First-principles data

## AlLa3O6 [Pm, no. 6]
PBE0@PBE results
calculated smallest direct gap: 5.662 eV

## anti-CdI2-type ditantalum carbide, -1.5% (0001) biaxial strain
PBEsol results
strain normal to the (0001) plane: 0.911 %

## TiSnPb2O6 [I4mm, no. 107]
rSCAN results
formation energy: -2.13 eV per atom

## BiSbS3 [C2, no. 5], +2% (001) biaxial strain
PBEsol results
lattice constant a: 10.10 Å
lattice constant b: 7.593 Å
lattice constant c: 6.867 Å
density: 5.623 g/cm³
mean distance to the nearest neighbour: 2.558 Å
shortest distance from Bi to its first shell of neighbours: 2.626 Å

## AlIn2ScO6 [R3, no. 146], +2% uniaxial strain parallel to [0001]
PBE0 results
calculated smallest direct gap: 4.953 eV

## GaZn2LaAs [P4/nmm, no. 129]
PBEsol results
volume: 19.5 Å³ per atom

## ScLiN2I2 [P21/c, no. 14]
PBE results
volume: 29.0 Å³ per atom

## Mn3MgO7 [R-3, no. 148]
PBE+U results
magnetic moment: 0.82 μB per atom

## 3R-silver nickel oxide, -2.4% axial strain along [11-20] at fixed cross-section
PBE results
calculated band gap: 0.00 eV

## ordered InTe0.5Se0.5, two-dimensional (2D) nanosheet, -1% in-plane uniaxial strain perpendicular to the shortest lattice vector
SevenNet-l3i5 (machine-learned potential) results
remark: without LO-TO splitting
highest zone-center phonon: 194 cm⁻¹

## NiPS3 [C2/m]
HSE06 results
calculated band gap: 2.62 eV
lab value: optical gap = 1.8 eV (roughly, the onset of absorption above weak d–d peaks, between 10 and 400 K, by spectroscopic ellipsometry, on a single crystal)

## LN (LiNbO3) [P4/mbm, no. 127]
PBE results
volume: 11.5 Å³ per atom
lab value: LiNbO3 (R3c): volume = 10.63 Å³/atom (293 K, diffraction)